DFT results

Task: estimate the RS-DDH result for AlNH$_{2}$ (Cm).
Answer: calculated direct band gap 6.645 eV

Q: What does hybrid DFT (HSE06) give for Ga$_{3}$Al$_{4}$As$_{7}$ (I$\bar{4}$m2)?
A: The calculated direct band gap is 2.006 eV and the hole conductivity effective mass (directional harmonic mean) is 0.207 m0.

Task: estimate the DSH result for YScIn$_{2}$N$_{4}$ (R$\bar{3}$m) (at 15 GPa).
Answer: calculated direct band gap 3.808 eV

Q: What does hybrid DFT (HSE06) give for cubic AsBr3Sr3 (Pm-3m) (using the Sr3SbBr3 cell parameters)?
A: The calculated direct band gap is 2.301 eV.

Task: estimate the evGW0@PBEsol result for Al5AsSb4 (I-4) (at 1.5 GPa).
Answer: calculated direct band gap 2.104 eV

Q: What does r2SCAN+rVV10+SOC give for CaZnBr$_{2}$ (R$\bar{3}$m)?
A: The calculated direct band gap is 2.907 eV.

Q: What does hybrid DFT (HSE06) give for CuAu-ordered GaAlN$_{2}$ (at 12 GPa)?
A: The calculated direct band gap is 4.622 eV.

Q: What does hybrid DFT (HSE06) give for Ba$_{3}$La$_{4}$S$_{9}$ (R3)?
A: The calculated direct band gap is 3.367 eV.

In experiments on unstrained CaO (NaCl type, Fm-3m), the smallest direct gap is 6.88 eV (single crystal, 2 K, direct gap at X point).
Q: What does hybrid DFT (HSE06) give for B1 calcium oxide (-1% biaxial strain in the (111) plane)?
A: The calculated direct band gap is 5.650 eV.

Q: What does evGW@r2SCAN give for Ag$_{2}$HgBr$_{2}$I$_{2}$ (P1)?
A: The calculated direct band gap is 3.226 eV.

Q: What does rVV10 give for SnSi$_{6}$C$_{7}$ (R3m)?
A: The calculated direct band gap is 2.582 eV.

Q: What does AM05 give for Cd3STe2 (Imm2)?
A: The calculated direct band gap is 0.661 eV.

Q: What does DFT (LDA) give for AlBN2 (P-4m2)?
A: The calculated direct band gap is 2.961 eV.

Q: What does ωB97X give for Te$_{4}$As$_{3}$PI$_{4}$ (P3m1) (+1.6% uniaxial strain along [1-100])?
A: The calculated direct band gap is 4.824 eV.

Experiment gives MgO (Fm-3m) at ambient pressure a band gap of 7.7 eV (approximate).
Task: estimate the hybrid DFT (HSE06) result for h-magnesium oxide (P6$_{3}$/mmc) (at 2 GPa).
Answer: calculated direct band gap 5.152 eV

Q: What does HSE06+D3 give for Al$_{4}$Te$_{3}$SeAt$_{4}$ (P1) (at 0.5 GPa)?
A: The calculated direct band gap is 1.971 eV.

Measurements on Ba2BiTaO6 (R-3) find a band gap of 3.2 eV (film, 40 nm, optical absorption).
Task: estimate the hybrid DFT (HSE06) result for cubic Ba$_{2}$BiTaO$_{6}$ (Fm$\bar{3}$m).
Answer: calculated direct band gap 3.707 eV

Task: estimate the DFT (PBEsol) result for cubic perovskite magnesium metastannate.
Answer: calculated direct band gap 2.060 eV

Task: estimate the HLE16 result for BaSrScTaO$_{6}$ (Cm).
Answer: calculated direct band gap 3.335 eV

Task: estimate the hybrid DFT (HSE06) result for Ba$_{4}$Mg$_{2}$Sb$_{3}$As (Cm).
Answer: calculated direct band gap 1.326 eV

Q: What does rVV10 give for Sn$_{3}$Ge$_{3}$Se$_{2}$Te$_{4}$ (Cm) (at 3 GPa)?
A: The calculated direct band gap is 0.335 eV.

Task: estimate the DD-r2SCANH+SOC result for yttrium orthoaluminate (YAlO$_{3}$) (Imma) (-2% uniaxial strain along [100]).
Answer: calculated direct band gap 7.243 eV

Task: estimate the PBEsol+D3(BJ) result for K4SSe (P4/mmm).
Answer: calculated direct band gap 2.353 eV

Q: What does DD-RSH-CAM give for Tl2HgSiSe4 (I-42m) (+2.4% shear strain between [110] and [001])?
A: The calculated direct band gap is 1.675 eV.